First-principles data

## calcium zirconium manganese silicide CaZrMn$_{4}$Si$_{4}$ (No. 123)
DFT (r2SCAN) results
atomic volume: 15.3 Å^3/atom

## rubidium cadmium arsenide RbCd$_{4}$As$_{3}$ (No. 166)
DFT (r2SCAN) results
atomic volume: 27.3 Å^3/atom
observed: volume = 26.70 Å³/atom (200 K, diffraction)

## Y3RuO6 (R-3)
DFT (r2SCAN) results
atomic volume: 13.0 Å^3/atom

## intermetallic Na$_{12}$Hg (No. 204)
DFT (r2SCAN) results
atomic volume: 35.0 Å^3/atom